compound	symmetry	case	theory	remark	result	observed
bcc Rb	-	substitutional Sr atom (SrRb), 1-in-32 replacement	GGA-PBEsol	-	substitutional energy 0.52 eV	-
monoclinic TaNbW2SeS7	Pm	-	r2SCAN+rVV10	doubtful: it includes the strain energy of another functional's geometry	E_mix (ref. TaNbW2Se8 and TaNbW2S8, both Pmm2) -2.969 meV per atom	-
RhPtO4	Cmmm	-	GGA-PBEsol	-	cell parameter a 6.338 angstrom; lattice parameter b 6.379 angstrom; lattice constant c 3.128 angstrom	-
nisbite (NiSb2)	-	(010) surface, 9.6 Å thick film	GGA-PBE	-	mean nearest-neighbour distance 2.519 angstrom; film thickness (nucleus to nucleus) 8.117 angstrom; minimum interatomic distance 2.478 angstrom	-
rhombohedral In2Ga3As5	R3m	(11-20) surface, 4.1 Å thick film	r2SCAN+D3(BJ)	-	electron affinity (EA) 3.58 eV	-
trigonal ZrSSe	P3m1	neutral S-on-Se antisite defect (SSe), supercell of 27 atoms	r2SCAN+D3(BJ)	-	average outward displacement of the defect's nearest neighbors -0.022 angstrom; greatest distance moved by any host atom 0.022 angstrom	-
Hg2MgZn2S2Te3	Pm	-	GGA-PBEsol	-	calculated energy gap 0.00 eV	-
GeSi2N4	P21/m	(010) surface, 7.4 Å film	revPBE	-	IP 5.70 eV	-
ScInO3	C2/m	(100) surface, 5.8 Å film	GGA-PBE	-	surface energy per unit area 0.88 J m⁻²	-
trigonal MgCdZn2O4	P3m1	neutral H in an interstitial position (H_i), supercell of 32 atoms	LDA	-	greatest distance moved by any host atom 0.433 angstrom	-
BaHfCCl	R3m	-	GGA-PBE	-	cell parameter a 3.575 angstrom; lattice constant c 22.70 angstrom	-
rhombohedral InAlO3	R3c	-	GGA-PBEsol	doubtful	hole conductivity effective mass (directional harmonic mean) 2.705 m0	-
monoclinic PtNi2	P2_1/m	(010) surface, 4.0 Å thick film	GGA-PBE	-	spin polarization around the Fermi energy -80.99 %; largest local spin magnetic moment μ_spin 0.931 Bohr magnetons	-
monoclinic Li2GaAlO4	C2/m	(010) surface, 4.3 Å thick film	HSE06@PBE	-	calculated energy gap 3.57 eV	-
tetragonal MoGeSi	I4mm	(110) surface, 9.2 Å thick film	GGA-PBEsol	-	surface energy per unit area 2.17 J m⁻²	-
trigonal Cd4SeTe3	P3m1	neutral Li in an interstitial position (Li_i), supercell of 32 atoms	GGA-PBEsol	-	greatest distance moved by any host atom 0.129 angstrom	-
Pd3PtGe2Si2	Cm	-	MACE-MPA-0 (machine-learned potential)	-	Voigt–Reuss–Hill shear modulus 50.56 GPa; Hill-averaged Young's modulus 134.9 GPa; maximum zone-centre vibrational frequency of the computational cell 314.6 1/cm; E_mix (ref. Pd2GeSi and Pt2GeSi, both Cm) -6.075 meV per atom	-
Mg4ZnO5	Immm	-	LDA	-	calculated energy gap 3.05 eV	-
rhombohedral AlLaO3	-	neutral La vacancy (VLa), supercell of 40 atoms	GGA-PBEsol	doubtful: the moment doesn't fit the electron count, so bands are partly filled on this k-mesh	net magnetic moment of the simulation cell (spin only) 1.581 Bohr magnetons; largest local spin magnetic moment μ_spin 0.072 Bohr magnetons	-
2H beta-GaSe	-	C replacing Ga (CGa), 1-in-16 replacement	SevenNet-0 (machine-learned potential)	doubtful: it includes the strain energy of another functional's geometry	substitutional energy 4.23 eV	-
M'-YTaO4	-	(010) surface, 10.8 Å thick film	GGA-PBE	-	electron affinity (EA) 3.28 eV	-
rhombohedral SnBiSbTe4	R3m	ultrathin sheet, 2L	PBE0	doubtful	electron affinity (EA) 4.23 eV	-
β-NiMn	-	-	vdW-DF-cx	-	N(E) within ~0.2 eV of EF 0.768 states/eV per atom; average electron speed at the Fermi level 3.485 10⁵ m/s; spin polarization around the Fermi energy -64.07 %; largest local spin magnetic moment μ_spin 3.399 Bohr magnetons	-
tetragonal K2PdCl4	P4/mmm	Na replacing K (NaK), 1-in-8 replacement	GGA-PBEsol	-	calculated largest eigenvalue gap in the neighborhood of the Fermi level 1.873 eV; calculated energy gap between occupied and unoccupied states 1.483 eV	undoped K2PdCl4 (P4/mmm): optical gap 1.83 eV (single crystal, 8 K, optical absorption)